## HfZr3CN3 (P4/mmm)
PET-OMat-S (machine-learned potential) results
volume: 12 Å³/atom

## NiAl2Cu3 (Pmmm)
SevenNet-l3i5 (machine-learned potential) results
volume: 12 Å³/atom

## Cr2MnGeS6 (R3), R3 order with 38% unlike pairs
PET-OMat-S (machine-learned potential) results
volume: 17 Å³/atom

## Sn3Pb3STe5 (Cm), -2.4% biaxial strain in the (001) plane
HSE06 results
volume: 32 Å³/atom

## SnPb3Se4 (C2/m)
MS0 results
volume: 29 Å³/atom

## Sc2ZrPd (P4/mmm)
LDA results
volume: 19 Å³/atom

## MnCo (Cmmm)
PET-OMat-S (machine-learned potential) results
remark: not the ground state
volume: 11 Å³/atom

## Al7Sb5As2 (R3m)
MACE-MPA-0 (machine-learned potential) results
volume: 28 Å³/atom

## RuKRb2F6 (Fm-3m)
r2SCAN results
volume: 18 Å³/atom

## Zn2In2Pb3P4 (P-3m1)
r2SCAN results
volume: 23 Å³/atom

## ordered Zr0.75Ti0.25S2 (R-3m), at 2 GPa
rev-vdW-DF2 results
volume: 21 Å³/atom

## Co2RhNiMg4Sb4 (I222)
PBEsol results
volume: 18 Å³/atom

## cubic cadmium sulfide (F-43m), +1% uniaxial strain along [110]
r2SCAN results
volume: 25 Å³/atom
experiment: unstrained CdS (F-43m): volume 24.81 Å³/atom (diffraction)

## Ag3ZnCd6Sr (Amm2), at 2 GPa
r2SCAN results
volume: 21 Å³/atom

## Sn2Cu2Te3 (P21/c), at 2 GPa
PBEsol results
volume: 23 Å³/atom

## W3VS6Se2 (P3m1), at 1 GPa
r²SCAN+D3(BJ)-ATM results
volume: 18 Å³/atom

## HfMnCoRh (F-43m), +0.5% uniaxial strain along [001]
MACE-MPA-0 (machine-learned potential) results
volume: 15 Å³/atom

## IrMg2Ca (Cmcm)
r2SCAN results
volume: 22 Å³/atom

## Sn3Si3C4Ge2 (Cm), -0.8% biaxial strain in the (001) plane
r2SCAN results
volume: 16 Å³/atom

## C5H12Cl2N4OZn (P-1), at 6 GPa
PET-OMat-S+D3(BJ) (machine-learned potential) results
volume: 8 Å³/atom
experiment: C5H12Cl2N4OZn (P-1) at ambient pressure: volume 11.14 Å³/atom (100 K, diffraction)

## Ti12HfIn3 (Imm2), at 6 GPa
PET-MAD-S 1.6 (machine-learned potential) results
volume: 17 Å³/atom

## MnTiTe4 (C2/m), +1.6% biaxial strain in the (100) plane
r²SCAN+rVV10 results
volume: 28 Å³/atom

## PdGeSe4 (P2/m)
rev-vdW-DF2 results
volume: 22 Å³/atom

## Pb5Y4Ge (C2/m)
PET-MAD-S 1.6 (machine-learned potential) results
volume: 28 Å³/atom